First-principles data

- InSbTe₂S (space group Cm): r2SCAN+D3(BJ) (remark: doubtful: the cell and its end members may not have kept one structure) mixing energy relative to InSbS₃ and InSbTe₃ in the P3m1 structure 35.5 meV atom⁻¹
- TiTaW14 (space group Cmmm), neutral W vacancy (site 3 of 6), 32-atom cell: r²SCAN N(E) within ~0.4 eV of EF 0.489 states/eV per atom
- La₈As₂PNS₃ (space group C2/m): PET-OMat-S (machine-learned potential) bulk modulus B 65 GPa
- RuIrO4 (space group I41md), (110) surface, 11.2 Å film: optB86b-vdW (remark: doubtful: it includes the strain energy of another functional's geometry) specific surface energy 2.19 J m-2
- Sr₅O₄ (space group I4/m), W on the Sr site (W_Sr) (5-fold site), 1 in 20: HSE theoretical largest energy gap near the Fermi level 0.518 eV, theoretical highest occupied to lowest unoccupied eigenvalue gap 0.518 eV, M_tot per cell 3.999 μ_B
- ScTi2Zn6 (space group P6/mmm), (10-10) surface, 6.4 Å film: rev-vdW-DF2 theoretical electronic band gap 0.00 eV
- CaAuAs (space group P6̄m2): GGA-PBEsol theoretical electronic band gap 0.00 eV
- RbAgZnS₂ (space group Cmme): AM05 theoretical electronic band gap 1.90 eV [experiment: RbAgZnS2 (alloy, I4/mmm): band gap = 2.05 eV (UV-vis diffuse reflectance)]
- Y₃Pd (space group Pnma): GGA-PBEsol volume 26.6 Å³/atom
- MgCu₆Al (space group P6̄m2), neutral C at an interstitial site (Cᵢ), 24-atom cell: mBEEF N(E) within ~0.4 eV of EF 0.268 states/eV per atom
- NbMoCN (space group P6̄m2), neutral Mo vacancy defect (v_Mo), 32-atom cell: r²SCAN mean outward NN displacement Δr around the defect 0.057 Å, maximum change in position of a host atom 0.210 Å
- alpha-Ga2O3 (space group R-3c), (11-20) surface, 10.0 Å film: r²SCAN E_vac − E_CBM 5.22 eV [experiment: Ga2O3 (C2/m): electron affinity = 4 eV (approximate)]